| crystal | theory | volume per atom [Å³ per atom] | measured |
|---|---|---|---|
| sphalerite zinc telluride | Stillinger-Weber (force field) | 28.4 | volume 28.22 Å³/atom (diffraction) |